Task: estimate the PBE result for TiAl (P-6m2) (+1% equibiaxial strain in (0001)).
Answer: density of states within about 0.2 eV of the Fermi level 1.326 states/eV per atom, mean Fermi velocity 2.875 10⁵ m/s, energy relative to the unstrained cell 1.738 meV/atom and mean in-plane stress, positive in tension 1.807 GPa

Q: What does GFN1-xTB (tight binding) give for In4Ga3As7 (R3m) (R3m configuration, 14% heteroatomic pairs)?
A: The volume is 25.7 Å³/atom.

Task: estimate the rVV10 result for GeSSe (P3m1).
Answer: energy of formation -0.16 eV/atom

Task: estimate the PBE result for Cd3SSeTe (Cc).
Answer: mean electron mass 0.07 m_e

Task: estimate the LDA result for MgCd4ZnTe6 (Cm) (+1% equibiaxial strain in (001)).
Answer: calculated band gap 0.74 eV

Q: What does PBEsol give for Ag4VO4 (I-4)?
A: The volume is 14.3 Å³/atom.

Task: estimate the PBEsol result for CsMnP (P4/nmm) (FM state).
Answer: energy of formation -0.45 eV/atom

Task: estimate the r2SCAN result for a sheet of MoS2 (+0.8% biaxial strain in its plane).
Answer: ionization energy 6.05 eV

Task: estimate the PBEsol result for Sc2GaN3 (I4/mmm) (under uniaxial strain of -3.6% in the [001] direction, other dimensions fixed).
Answer: mean distance to the nearest neighbour 2.074 Å, shortest distance from N to its first shell of neighbours 2.071 Å and longest distance from N to its first shell of neighbours 2.211 Å

Task: estimate the PBE+D3(BJ) result for ordered InSe0.5S0.5 (P3m1) (under 3 GPa).
Answer: volume 25.6 Å³/atom

Task: estimate the MACE-MPA-0+D3(BJ) (machine-learned potential) result for cubic PbTiO3 (Pm-3m) (started as Pm-3m).
Answer: volume 12.3 Å³/atom
As measured, PbTiO3 (P4mm) has a volume of 12.66 Å³/atom (90 K, diffraction).

Task: estimate the PBE result for Sn2Ge5Pb (P3m1).
Answer: volume 29.8 Å³/atom

Q: What does LDA give for K3ZnCl5 (I4/mcm)?
A: The mean electron mass is 0.42 m_e.

Task: estimate the SevenNet-0 (machine-learned potential) result for SrNi2Ge2 (I4/mmm) (at 9 GPa).
Answer: volume 16.4 Å³/atom

Task: estimate the PET-OMat-S (machine-learned potential) result for CaMnFeP2 (I-4m2) (-2% biaxial strain in the (001) plane).
Answer: volume 14.4 Å³/atom

Q: What does WC give for MgGeN2 (R3m) (+1.6% equibiaxial strain in (0001))?
A: The energy relative to the unstrained cell is 5.681 meV/atom and the mean in-plane stress, positive in tension is 4.571 GPa.